We ran non-SCC DFTB+LJ (tight binding) on h-BN and found that its calculated band gap is 3.41 eV. As measured, it has a band gap of 6.4 eV (hexagonal, approximate).

When Ga₃InP₃As (space group P3m1, #156) is calculated with DFT (LDA), the calculated band gap is 0.60 eV.

When InGaSSe (space group P-6m2) (at 6 GPa) is calculated with r2SCAN0, the calculated band gap is 2.31 eV.

We ran DFT (LDA) on Hf₂Y₂O₇ (space group Fd-3m, #227) (lattice fixed to that of Y₂Ru₂O₇) and found that its calculated band gap is 2.61 eV.

When NiRu₂Ge₂Si (space group P3m1, #156) (under an applied pressure of 9 GPa) is calculated with optB88-vdW, the calculated band gap is 0.00 eV.

We ran PBEsol0 on CdCaAsBr (space group P-6m2, #187) (lattice fixed to that of CaCdAsCl) and found that its calculated band gap is 1.39 eV.

We ran rVV10 on cubic SrHfO3 (space group Pm-3m) (at 4.5 GPa) and found that its calculated band gap is 3.82 eV. When SrHfO3 (cubic perovskite, Pm-3m) at ambient pressure is measured, the band gap is 6.1 eV.

We ran DFT (LDA) on InAuCa₂O₄ (space group P4/mmm, #123) and found that its calculated band gap is 0.00 eV.

We ran HSE06@PBE on PtZrS₄ (space group P2/m, #10) (uniaxially strained by +2.4% along [010], zero transverse strain) (remark: doubtful: the step to a band edge, which was taken from another method's bands, may not hold here) and found that its calculated band gap is 1.19 eV.

We ran DFT (r2SCAN) on rock-salt InN (biaxial ε∥ = +0.8%, (001) plane) and found that its calculated band gap is 0.40 eV. Experiment gives unstrained InN (phase not stated) a band gap of 0.7 eV (typical value).

When GaCuO₂ (space group Cmc2₁, #36) is calculated with DFT-PBE, the calculated band gap is 0.00 eV. In experiments on GaCuO2 (Pna21), the band gap is 1.47 eV (powder, diffuse reflectance absorption edge).

When ordered Sn₁.₅Si₁.₅C (space group P3m1, #156) is calculated with DFT-PBE, the calculated band gap is 0.00 eV.

When AlCsO₂ (space group Fd-3m, #227) is calculated with hybrid DFT (HSE06), the calculated band gap is 6.16 eV.

We ran HSE06@PBE on Ta₂LiNaS₆ (space group R3, #146) and found that its calculated band gap is 1.91 eV.

We ran HSE06@PBE on K4CdP2 (space group R-3m) (on the lattice of K4ZnP2) and found that its calculated band gap is 1.64 eV.

We ran BLYP on ZrTiO4 (space group P2/c) (+2% biaxial strain in the (010) plane, other dimensions held) and found that its calculated band gap is 2.74 eV. Experiment gives unstrained ZrTiO4 (alloy, Pbcn) a band gap of 3.65 eV (diffuse reflectance at room temperature).

When an isolated sheet of VZrSe₃Te is calculated with hybrid DFT (HSE06), the calculated band gap is 0.00 eV.

When VNbO₅ (space group Cm, #8) (under an applied pressure of 8 GPa) is calculated with DFT (r2SCAN), the calculated band gap is 1.86 eV.

When Al₈CuNi₆Pt (space group Pmmm, #47) (-1% [001] uniaxial strain) is calculated with DFT (LDA), the calculated band gap is 0.00 eV.

We ran vdW-DF2 on karrooite (Ti₂MgO₅) (space group Cmcm, #63) (biaxial ε∥ = +1%, (001) plane) and found that its calculated band gap is 2.71 eV. When unstrained Ti2MgO5 (Cmcm) is measured, the band gap is 3.6 eV (298 K).

We ran DFT-PBE on AlBNSb (space group P3m1, #156) (under an applied pressure of 5 GPa) and found that its calculated band gap is 0.00 eV.

We ran PBE+D3 on B₄NSb₃ (space group Pmm2, #25) and found that its calculated band gap is 0.00 eV.

We ran hybrid DFT (HSE06) on PtAs₂ (space group P-3m1, #164) (initial space group P31m) and found that its calculated band gap is 0.00 eV. In the lab, PtAs2 (Pa-3) shows a band gap of 0.8 eV (thermal gap).

We ran GW (G0W0 from PBE) on RbAuSe (space group Cmcm) (+4.5% shear strain between [001] and [010]) and found that its calculated band gap is 2.94 eV.

When GeSi₄C₄Sn (space group R3m, #160) is calculated with GFN1-xTB (tight binding), the calculated band gap is 0.00 eV.

We ran HSE06@PBE on InYBa₂Se₅ (space group Cmc2₁, #36) (biaxial ε∥ = -0.5%, (001) plane) and found that its calculated band gap is 2.03 eV. In experiments on unstrained InYBa2Se5 (Cmc21), the band gap is 2.31 eV (powder, diffuse reflectance).

When SnSi4Ge5 (space group R3m) is calculated with GFN1-xTB (tight binding) (remark: doubtful: so small a gap may close between the k-points), the calculated band gap is 0.08 eV.

When Al3As2Sb (space group I-4m2) (Imm2 order) is calculated with PBE0@PBE, the calculated band gap is 2.38 eV.

We ran HSE06@PBE on ordered Ge₁.₅Si₁.₅N₄ (space group P-6, #174) and found that its calculated band gap is 4.76 eV.

When ordered HgTe₀.₅S₀.₅ (space group Cm, #8) (lattice fixed to that of Cd₂TeS) is calculated with B3LYP, the calculated band gap is 0.58 eV.

We ran DFT-PBE on rock-salt TlCl and found that its calculated band gap is 2.55 eV. Experimentally, TlCl (Pm-3m) has a band gap of 3.2 eV (single crystal, luminescence excitation spectra).

When GaBaLiP₂ (space group I-4m2, #119) is calculated with DFT-PBE, the calculated band gap is 0.50 eV.